First-principles data

Crystal & Symmetry & Case & Functional & Remark & Result & observed \\
\hline
V$_6$WRu & I4/mmm & (112)-oriented surface & DFT-r2SCAN & - & surface energy γ 3.18 J m⁻² & - \\
K$_3$Co$_2$TaN$_4$ & P$\bar{1}$ & - & DFT-PBEsol & - & theoretical density 4.13 g cm⁻³; formation energy with respect to competing phases 123 meV atom⁻¹ & - \\
YPa3N4 & P4/nmm & (001) surface & DFT-PBEsol & - & work function Φ 1.66 eV & - \\
La4CrTiRu2O12 & P21/c & - & DFT-r2SCAN & the magnetic order is undecided & maximum local magnetic moment 2.31 μB; saturation magnetic polarisation J$_s$ 0.00 T; energy gain of the FM state over the most stable alternative spin configuration -11.6 meV per magnetic atom & - \\
HgZn$_2$BeTe$_4$ & I$\bar{4}$2m & - & r2SCAN+rVV10 & - & net spin moment 0.00 μ_B/atom & - \\
AlPO$_4$ & P6 & - & DFT-r2SCAN & - & atomic volume 19.2 A^3/atom & AlPO4 (P3121): volume 12.86 Å³/atom (diffraction) \\
Ba7Ga6C36 & P-62m & - & DFT-r2SCAN & - & bulk modulus B$_0$ 100 GPa & - \\
La$_5$Ge$_2$As$_2$ & P$\bar{3}$m1 & - & r2SCAN+D4 & the magnetic order is undecided & net spin moment 0.10 μ_B/atom & - \\
Cu2Se & P43212 & (001) surface & DFT-r2SCAN & perhaps lowered by a distortion & surface energy γ 0.31 J m⁻² & - \\
Gd3Y5O12 & P1 & - & a search for hops corrected in HSE06 (with a learned potential, which alone relaxed some or all structures) & here with no correction for the supercell's size & activation energy for oxygen migration by the vacancy mechanism along the most favourable path, calculated with HSE06 0.90 eV & - \\
Na$_2$LiBiO$_4$ & P2/c & - & r2SCAN+rVV10 & - & theoretical density 5.67 g cm⁻³; formation energy with respect to competing phases 5 meV atom⁻¹; cohesive energy (E$_{coh}$) 3.85 eV per atom & - \\
Ni$_3$GaB$_2$ & C2/m & - & DFT-r2SCAN & - & bulk modulus B$_0$ 223 GPa & - \\
YTiSbO6 & P312 & - & r2SCAN+rVV10 & - & atomic volume 12.4 A^3/atom & - \\
UNi2P2 & I4/mmm & compare: structure & RPBE & - & RPBE equilibrium volume 14.50 A^3/atom; energy of formation E$_f$ at the RPBE level -0.760 eV per atom; RPBE max. site moment 1.68 μB & - \\
LaCrSi$_2$ & Cmcm & (170)-oriented surface & DFT-r2SCAN & - & surface energy γ 1.33 J m⁻² & - \\
Bi4O7 & Cmcm & - & r2SCANh & - & ΔH$_f$ -1.10 eV per atom & - \\
Ho$_2$MgGeO$_6$ & Pca2$_1$ & - & DFT-HSE06 & - & ε$_s$ 12.0 & - \\
HgScHf$_2$N$_2$ & P6$_3$/mmc & neutral N vacancy (V$_\text{N}$), μ_N at the N-rich limit & DFT-r2SCAN & - & energy of formation 4.63 eV & - \\
Ta$_3$Re$_4$Al & I4/mmm & (112)-oriented surface & DFT-r2SCAN & - & surface energy γ 3.38 J m⁻² & - \\
ThMn$_2$ & P6/mmm & - & r2SCAN+rVV10 & - & atomic volume 21.7 A^3/atom & - \\
NiAl$_{32}$Sb$_{32}$ & P$\bar{4}$3m & - & DFT-r2SCAN & - & net spin moment 0.00 μ_B/atom & - \\
Ir$_4$As$_3$Se$_5$ & R3 & - & r2SCAN+rVV10 & - & atomic volume 17.7 A^3/atom & - \\
ordered W$_{0.5}$Mo$_{0.5}$Te$_2$ & Pnma & - & vdW-DF-cx & - & net spin moment 0.00 μ_B/atom & - \\
Tl$_3$BiSe$_3$ & R3m & - & DFT-r2SCAN & - & bulk modulus B$_0$ 17 GPa & - \\